Task: estimate the HSE06 result for the neutral Sb vacancy (site 1 of 4) in InGa₃Sb₄ (No. 6) (periodic cell with 32 atoms) (remark: doubtful: the moment doesn't fit the electron count, so bands are partly filled on this k-mesh).
Answer: calculated width of the largest electronic gap close to EF 0.446 eV, calculated HOMO-LUMO energy gap ΔEHL 0.000 eV, net μ_spin per cell 0.750 μB and maximum site-projected spin moment 0.153 μB
In experiments on undoped Ga0.75In0.25Sb (alloy, F-43m), the band gap is 0.5 eV (polycrystal, 300 K, electrical and optical).

Q: What does r²SCAN give for a neutral Si vacancy (next to 4 Si, 2 Ta and 2 V) in TiTa2VSi8 (C2) (36-atom cell)?
A: The average outward displacement of the defect's nearest neighbors is -0.010 angstrom and the maximum displacement of a host atom from its unrelaxed position is 0.165 angstrom.

Task: estimate the HSEsol result for the (110) surface plane of InGaAs₂ (No. 122) (6.2 Å thick film).
Answer: E_vac − E_CBM 4.45 eV

Task: estimate the HSE06 result for the (0001) surface plane of Nb₂W₅ (No. 166) (6.4 Å thick film) (remark: doubtful: it includes the strain energy of another functional's geometry).
Answer: surface energy per unit area 3.97 J m⁻²

Task: estimate the r²SCAN+D3(BJ) result for Ag5Al4 (I4/mmm).
Answer: average DOS within approximately ±0.4 eV of the Fermi level 0.311 states/eV per atom

Task: estimate the optPBE-vdW result for an atomically thin sheet of Ni₂TeSe₃ (No. 166) (2 monolayers).
Answer: cleavage energy 0.43 J m⁻²

Task: estimate the r²SCAN+rVV10 result for a Sb-for-W substitution (site 1 of 2) in NbW₃Se₈ (No. 44) (1 out of 6).
Answer: length of lattice vector a 3.422 angstrom, unit-cell parameter b 26.07 angstrom, lattice constant c 5.895 angstrom, mean distance between the dopant and its 6 nearest neighbours 2.711 angstrom and change in average atomic volume 4.446 %

Q: What does rMS-RPBEl give for an In-for-Pd substitution in 1T-PdTe₂ (1 out of 9)?
A: The average DOS within approximately ±0.4 eV of the Fermi level is 0.495 states/eV per atom.

Q: What does PBEsol give for a W-for-Pb substitution in PbO₂ (No. 62) (1 out of 8)?
A: The average DOS within approximately ±0.4 eV of the Fermi level is 0.141 states/eV per atom.

Task: estimate the r²SCAN+rVV10 result for a neutral O vacancy (next to 1 Fe) in Sr2FeO3F (I4mm) (28-atom cell).
Answer: net μ_spin per cell 0.000 μB and maximum site-projected spin moment 3.794 μB

Task: estimate the PBEsol result for the (001) surface of Bi2O2Se (C2/c) (5.7 Å film).
Answer: E_vac − E_CBM 4.25 eV

Q: What does r²SCAN give for the neutral Zn vacancy in ZnTiF₆ (No. 163) (periodic cell with 48 atoms)?
A: The net μ_spin per cell is 2 μB and the maximum site-projected spin moment is 0.150 μB.

Q: What does SevenNet-0 (machine-learned potential) give for Mg2Cd3S2Te3 (I-4m2)?
A: The V/N is 31.2 Å3/atom.

Q: What does HSE06 give for the (100) surface of SrPtAuSn2 (P4/nmm) (7.0 Å film) (remark: doubtful: the cell's symmetry or starting geometry may have kept it from a lower structure)?
A: The electron work function is 3.87 eV.

Q: What does DD-RSH-CAM give for a Bi-for-Ti substitution in anatase (TiO₂) (1 out of 10)?
A: The calculated width of the largest electronic gap close to EF is 2.152 eV, the calculated HOMO-LUMO energy gap ΔEHL is 1.498 eV, the net μ_spin per cell is 1 μB and the maximum site-projected spin moment is 0.174 μB.
Measurements on undoped TiO2 (anatase, I41/amd) find a band gap of 3.2 eV.

Q: What does r²SCAN+rVV10 give for the neutral Ga vacancy in Mg₂Ga₂S₅ (No. 164) (periodic cell with 36 atoms)?
A: The net μ_spin per cell is 3 μB and the maximum site-projected spin moment is 1.316 μB.

Q: What does r²SCAN+SOC give for the (101̄0) surface plane of Au₅Ag (No. 189) (12.9 Å thick film)?
A: The electron work function is 4.95 eV.

Task: estimate the PET-OMAD-S (machine-learned potential) result for In₃Ga₂P₅ (No. 119).
Answer: polycrystalline shear modulus in the Voigt-Reuss-Hill approximation 34.55 GPa, Young's modulus E in the Hill approximation 88.95 GPa, stiffness matrix element C11 123.5 GPa, stiffness matrix element C12 30.61 GPa, stiffness matrix element C13 54.39 GPa and stiffness matrix element C33 101.9 GPa

Q: What does r²SCAN give for the (010) surface plane of La₃Pd₂Sn₄ (No. 12) (9.4 Å thick film)?
A: The surface energy per unit area is 0.98 J m⁻².

Task: estimate the HSE06 result for the neutral C vacancy (site 1 of 2) in Si₅C₃ (No. 121) (periodic cell with 40 atoms).
Answer: calculated width of the largest electronic gap close to EF 0.454 eV, calculated HOMO-LUMO energy gap ΔEHL 0.000 eV, net μ_spin per cell 2 μB and maximum site-projected spin moment 0.116 μB

Q: What does r²SCAN give for the (100) surface plane of ZrIr₂In (No. 139) (6.4 Å thick film)?
A: The average DOS within approximately ±0.2 eV of the Fermi level is 0.790 states/eV per atom.

Q: What does PBEsol give for L12 Fe₃Pt?
A: The V/N is 12.4 Å3/atom.
In the lab, Fe3Pt (Pm-3m) shows a volume of 14.49 Å³/atom (diffraction).

Task: estimate the N12 result for the (100) surface plane of Cu₅GaAl₂ (No. 139) (10.5 Å thick film).
Answer: electron work function 4.45 eV

Q: What does r²SCAN+SOC give for A15 V3Ge (Pm-3n)?
A: The average DOS within approximately ±0.4 eV of the Fermi level is 1.195 states/eV per atom.

Task: estimate the HSEsol result for the (110) surface plane of Ta₂NbWC₄ (No. 99) (11.1 Å thick film).
Answer: electron work function 3.88 eV

Q: What does r²SCAN give for the (001) surface plane of CdZrF₆ (No. 225) (4.2 Å thick film)?
A: The surface energy per unit area is 0.37 J m⁻².

Q: What does HSE06 give for a Ti-for-Y substitution in Y₆MoO₁₂ (No. 148) (1 out of 12)?
A: The length of lattice vector a is 9.686 angstrom, the lattice constant c is 9.335 angstrom and the change in average atomic volume is -1.244 %.

Task: estimate the r²SCAN result for the (001) surface of V4AgTe8 (F-43m) (5.4 Å film).
Answer: electron work function 5.13 eV

Task: estimate the HLE17 result for the neutral Ca vacancy (5-fold site) in Ca₃NbN₃ (No. 63) (periodic cell with 28 atoms) (remark: doubtful: the moment doesn't fit the electron count, so bands are partly filled on this k-mesh).
Answer: calculated width of the largest electronic gap close to EF 0.596 eV and calculated HOMO-LUMO energy gap ΔEHL 0.000 eV

Task: estimate the SCAN+rVV10 result for KNa₂P (No. 225).
Answer: direction-averaged hole mass mh (harmonic mean) 0.414 m₀

Task: estimate the PBEsol result for I substituting for Te (next to 3 Ca and 3 Sr) in SrCa2Te3 (P-3m1) (1 in 12).
Answer: substitution energy 0.50 eV

Task: estimate the PBEsol result for a Co-for-Ni substitution (next to 4 Fe and 8 Ni) in Fe₄Pt₄Ni₅ (No. 2) (1 out of 10).
Answer: substitution energy 0.07 eV